First-principles data

SnPbSi6 (space group P-42m) by GGA-PBE => V/N 24.4 Å3/atom
Al₃Ga₃NAs₅ (space group Pmm2), under biaxial strain of -0.8% in the (001) plane by MACE-MPA-0 (machine-learned potential) => V/N 21.2 Å3/atom
InGa₃YN₅ (space group Imm2) by MACE-MPA-0 (machine-learned potential) => V/N 11.5 Å3/atom
hcp cadmium (space group P6₃/mmc) by r²SCAN => V/N 22.0 Å3/atom; vs experimental value: volume 21.59 Å³/atom (diffraction)
MnB2 (space group P6/mmm), +1.6% biaxial strain in the (0001) plane by PET-OMat-S (machine-learned potential) => V/N 7.7 Å3/atom; vs experimental value: unstrained MnB2 (P6/mmm): volume 7.92 Å³/atom (diffraction)
tetragonal PbTiO3 (space group P4mm) by r²SCAN => V/N 13.2 Å3/atom; vs experimental value: volume 12.66 Å³/atom (90 K, diffraction)
Al2PAs (space group R3m), -2% biaxial strain in the (0001) plane by GGA-PBE => V/N 21.5 Å3/atom
Al₄ZnMgO₈ (space group Cm), under biaxial strain of -0.75% in the (001) plane by r²SCAN => V/N 9.6 Å3/atom
GeSc₂Te₄ (space group I-4m2) by PET-MAD-S 1.6 (machine-learned potential) => V/N 29.5 Å3/atom
Mg₂SeTe (space group Pmn2₁) by r²SCAN => V/N 29.7 Å3/atom
Sc2AlBiO6 (space group R3), R3 order with 100% unlike pairs by GGA-PBEsol => V/N 11.8 Å3/atom
NbTaO₅ (space group Pmn2₁) by SCAN => V/N 13.8 Å3/atom
GaInAs₂ (space group P3m1) by GGA-PBE => V/N 26.9 Å3/atom
ZrNbF6 (space group Fm-3m), -0.5% biaxial strain in the (111) plane by SevenNet-l3i5 (machine-learned potential) => V/N 19.0 Å3/atom
AlGa₅P₆ (space group Cm), under biaxial strain of -2% in the (001) plane by GGA-PBEsol => V/N 19.5 Å3/atom
In₂AsN (space group P-4m2), under biaxial strain of -3% in the (001) plane by r2SCAN+rVV10 => V/N 20.7 Å3/atom
GaZn₃Ni₃Sb (space group Amm2) by PET-OMat-S (machine-learned potential) => V/N 14.1 Å3/atom
CdK₂Se₂O₆ (space group R-3m), under biaxial strain of +1% in the (0001) plane by GGA-PBE => V/N 17.3 Å3/atom; vs experimental value: unstrained CdK2Se2O6 (R-3m): volume 16.14 Å³/atom (298 K, diffraction)
Zn₃Cd₃STe₅ (space group Cm), under biaxial strain of -1% in the (001) plane by PET-OMAD-S (machine-learned potential) => V/N 28.9 Å3/atom
BiAuCuPd (space group F-43m), pressure: 5 GPa by GGA-PBEsol => V/N 16.8 Å3/atom
CoSiC (space group F-43m) by GGA-PBEsol => V/N 10.1 Å3/atom
MnNaP (space group P4/nmm), under biaxial strain of -1% in the (100) plane by GGA-PBEsol => V/N 15.9 Å3/atom
wurtzite beryllium telluride, under biaxial strain of -3.6% in the (0001) plane by GGA-PBE => V/N 21.4 Å3/atom
B1 lanthanum monosulfide by SevenNet-l3i5 (machine-learned potential) => V/N 25.4 Å3/atom; vs experimental value: volume 25.08 Å³/atom (diffraction)